Computed values

In3GaAlP5 in Imm2
functional: GGA-PBEsol
remark: without LO-TO splitting
highest-frequency Γ mode without LO–TO splitting: 419 cm⁻¹

rhombohedral ordered ZnS0.8Se0.2 in #160, (11-20) surface, 7.8 Å film
functional: GGA-PBE
E_vac − E_VBM: 5.99 eV

orthorhombic ordered Zr0.5Ti0.5H in #47, Hf_Ti center, 1 in 8
functional: GGA-PBE
N(E) within ~0.4 eV of E_F: 0.592 states/eV per atom

hexagonal TiP (titanium phosphide) in #194
functional: GGA-PBE
N(E) within ~0.4 eV of E_F: 0.402 states/eV per atom

fluorite-type CoSi2 in Fm-3m
functional: DFT-LDA
N(E) within ~0.2 eV of E_F: 0.342 states/eV per atom
mean carrier speed at the Fermi energy: 7.482 10⁵ m/s

orthorhombic MoTiW2Se8 in #25
functional: r²SCAN+D3(BJ)
E_f: -0.75 eV/atom

WO2Br2 in Pmma
functional: HSE06@PBE
calculated minimum direct energy gap: 1.951 eV

cubic ordered Sr0.5Ca0.5SnO3 in #225
functional: revPBE
incompressibility: 138 GPa

Cs2CdHgCl6 in Fm-3m
functional: DFT-LDA
incompressibility: 43 GPa

hexagonal WTaS2Se2 in #187, neutral V_W center, 24-atom cell, from the pure elements
functional: DFT-LDA
remark: doubtful: it includes the strain energy of another functional's geometry
ΔE_f: 6.21 eV

rhombohedral NaInO2 (sodium indate) in #166, neutral Cu_i center, 28-atom cell
functional: r2SCAN meta-GGA
calculated maximum gap around the Fermi energy: 1.593 eV
calculated ε(lowest unoccupied) − ε(highest occupied): 0.000 eV
experimental value: NaInO2 (R-3m): optical gap = 3.85 eV (from a Tauc plot, at an unstated temperature, by diffuse reflectance, on a powder)

cubic Mg2Si (magnesium silicide) in #225, (110) surface, 11.2 Å film
functional: r²SCAN+D3(BJ)
remark: doubtful: it includes the strain energy of another functional's geometry
surface formation energy: 1.08 J/m²

tetragonal Pt2Si (diplatinum silicide) in #139, (100) surface, 9.8 Å film
functional: GGA-PBEsol
calculated E_gap: 0.00 eV

orthorhombic MoW5 in #65
functional: GGA-PBE
length of lattice vector a: 3.182 Å
lattice constant b: 4.505 Å
c-axis length: 13.48 Å

monoclinic PtPd7Ge4Si4 in #6
functional: PET-OMat-S (machine-learned potential)
mean atomic volume: 15.9 Å3/atom

BaSrTi2O6 in R3m, As substituting for O (6-fold site), 1 in 18
functional: GGA-PBEsol
substitutional energy: 7.59 eV

zircon-type ScAsO4 in I41/amd
functional: GGA-PBE
mean atomic volume: 12.0 Å3/atom

orthorhombic WTiO5 in #31, (100) surface, 5.7 Å film
functional: r2SCAN meta-GGA
calculated minimum direct energy gap: 2.815 eV

β-lutetium pyrosilicate, (110) surface, 5.3 Å film
functional: MACE-MPA-0 (machine-learned potential)
surface formation energy: 1.16 J/m²

tetragonal Al8Co2PtNi in #89
functional: MACE-MPA-0 (machine-learned potential)
mean atomic volume: 14.5 Å3/atom

PdPtGe in P1, neutral Pt vacancy (site 1 of 3), 27-atom cell, from the pure elements
functional: r2SCAN meta-GGA
remark: doubtful: it includes the strain energy of another functional's geometry
ΔE_f: 0.54 eV

monoclinic Al6PAs5 in #6
functional: r2SCAN meta-GGA
E_f: -0.65 eV/atom

V4GaS8 in F-43m, (001) surface, 9.6 Å film
functional: r2SCAN meta-GGA
calculated E_gap: 0.00 eV
experimental value: bulk V4GaS8 (F-43m): band gap = 0.2 eV (single crystal, 300 K, extrapolation of the optical conductivity edge)

tetragonal AgYTe2 in #113, (100) surface, 10.4 Å film
functional: GGA-PBE
remark: doubtful: it includes the strain energy of another functional's geometry
surface formation energy: 0.38 J/m²

face-centered cubic ruthenium, (110) surface, 8.0 Å film
functional: GGA-PBE
remark: doubtful: it includes the strain energy of another functional's geometry
surface formation energy: 2.81 J/m²

monoclinic InBiSb2Te6 in #8, freestanding sheet, 2 layers
functional: DFT-LDA
remark: doubtful
E_vac − E_VBM: 5.28 eV

tetragonal Cu3NiRu in #107
functional: GGA-PBEsol
E_f: 0.17 eV/atom

stishovite (silica) in #136, (100) surface, 12.7 Å film
functional: HSE06@PBE
E_vac − E_VBM: 9.95 eV
experimental value: SiO2 (amorphous): ionisation energy = 9.4 eV

orthorhombic SnO (tin monoxide) in #31, freestanding sheet, 2 layers
functional: PBE+D3(BJ)
calculated minimum direct energy gap: 2.321 eV
experimental value: bulk SnO (P4/nmm): smallest direct gap = 2.5 eV

GeSi8C3 in Cm
functional: GGA-PBE
N(E) within ~0.4 eV of E_F: 0.118 states/eV per atom

rhombohedral HfNiO3 in #148
functional: r2SCAN meta-GGA
mean atomic volume: 11.2 Å3/atom

monoclinic ordered Ge0.5Si2.5N4 in #6
functional: GGA-PBEsol
length of lattice vector a: 7.700 Å
lattice constant b: 2.948 Å
c-axis length: 7.729 Å